Calculated properties

formula & space group & case & method & remark & result & lab value \\
\hline
tetragonal RuCuNb$_{2}$ & P4/mmm, tetragonal & - & PBE & - & density of states within about 0.2 eV of the Fermi level 0.792 states/eV per atom; mean Fermi velocity 3.342 10⁵ m/s & - \\
AgCu2Ge & Fm-3m & - & AM05 & - & density of states within about 0.2 eV of the Fermi level 0.226 states/eV per atom; mean Fermi velocity 10.43 10⁵ m/s & - \\
trigonal Ru$_{2}$RhAg & P3m1, trigonal & - & PBEsol & - & density of states within about 0.2 eV of the Fermi level 1.042 states/eV per atom; mean Fermi velocity 4.079 10⁵ m/s; shear modulus (Hill average) 104.8 GPa; Young's modulus (Hill average) 274.8 GPa; elastic constant C11 464.3 GPa; elastic constant C12 189.3 GPa & - \\
Mo3Ag & Pm-3m & on the lattice of Mo3Ni & PBEsol & - & density of states within about 0.2 eV of the Fermi level 0.548 states/eV per atom; mean Fermi velocity 6.941 10⁵ m/s & - \\
rock-salt ScN & Fm-3m & -2.4% biaxial strain in the (001) plane & AM05 & - & density of states within about 0.2 eV of the Fermi level 0.036 states/eV per atom; energy relative to the unstrained cell 21.39 meV/atom; mean in-plane stress, positive in tension -13.27 GPa & - \\
C54 titanium disilicide & - & -1.5% uniaxial deformation along [010] & PBEsol & - & density of states within about 0.2 eV of the Fermi level 0.361 states/eV per atom; Drude plasma energy (mean over directions) 5.192 eV; resistivity times mean free path, ρλ (mean over directions) 11.97 10⁻¹⁶ Ω m²; energy relative to the unstrained cell 3.259 meV/atom; uniaxial stress, positive in tension -5.270 GPa & unstrained TiSi2 (Fddd): plasma energy = 4.2 eV (optical) \\
LiCu2Ge & Fm-3m & - & LDA & - & density of states within about 0.2 eV of the Fermi level 0.222 states/eV per atom; mean Fermi velocity 11.11 10⁵ m/s & - \\
Ca3GeAs & Pm-3m & - & PBE & - & density of states within about 0.2 eV of the Fermi level 0.937 states/eV per atom; shear modulus (Hill average) 18.82 GPa; Young's modulus (Hill average) 47.28 GPa; elastic constant C11 78.07 GPa; elastic constant C12 9.41 GPa; elastic constant C44 12.29 GPa & - \\
body-centered tetragonal indium metal & - & +2.4% uniaxial deformation along [100] & r2SCAN & - & density of states within about 0.2 eV of the Fermi level 0.430 states/eV per atom; mean Fermi velocity 15.58 10⁵ m/s; Drude plasma energy (mean over directions) 10.91 eV; resistivity times mean free path, ρλ (mean over directions) 6.946 10⁻¹⁶ Ω m² & unstrained In (I4/mmm): plasma energy = 10.9 eV (unrestricted Drude plus two-Lorentz fit) \\
TaWMoP3 & P-6 & - & PBE & - & density of states within about 0.2 eV of the Fermi level 0.321 states/eV per atom & - \\
tetragonal HfTaCN & P4/mmm, tetragonal & - & PBEsol & - & density of states within about 0.2 eV of the Fermi level 0.313 states/eV per atom; mean Fermi velocity 9.101 10⁵ m/s; Drude plasma energy (mean over directions) 7.990 eV; Drude plasma energy (in the basal plane) 7.937 eV; Drude plasma energy (along c) 8.094 eV; resistivity times mean free path, ρλ (mean over directions) 7.348 10⁻¹⁶ Ω m² & - \\
hexagonal AlHfC$_{2}$ & P$\bar{6}$m2, hexagonal & - & PBEsol & - & density of states within about 0.2 eV of the Fermi level 0.613 states/eV per atom; mean Fermi velocity 4.134 10⁵ m/s; shear modulus (Hill average) 62.63 GPa; Young's modulus (Hill average) 167.1 GPa; Drude plasma energy (mean over directions) 5.107 eV; Drude plasma energy (in the basal plane) 3.206 eV & - \\
tetragonal WRhCo$_{2}$ & P4/mmm, tetragonal & - & PBE & - & density of states within about 0.2 eV of the Fermi level 0.614 states/eV per atom; mean Fermi velocity 3.040 10⁵ m/s; spin polarisation near the Fermi level -12.83 %; largest spin moment on one atom 0.399 μB & - \\
tetragonal strontium disilicide & - & - & PBEsol & - & density of states within about 0.2 eV of the Fermi level 0.273 states/eV per atom; shear modulus (Hill average) 41.29 GPa; Young's modulus (Hill average) 100.5 GPa; elastic constant C11 87.22 GPa; elastic constant C12 41.63 GPa; elastic constant C13 30.11 GPa & - \\
CsCl-type IrAl & - & - & r2SCAN & doubtful & density of states within about 0.2 eV of the Fermi level 0.207 states/eV per atom & - \\
Pd2GeSi & P4/mmm & - & PBEsol & - & density of states within about 0.2 eV of the Fermi level 0.480 states/eV per atom; mean Fermi velocity 6.626 10⁵ m/s; shear modulus (Hill average) 10.68 GPa; elastic constant C11 189.7 GPa; elastic constant C12 128.1 GPa; elastic constant C13 117.6 GPa & - \\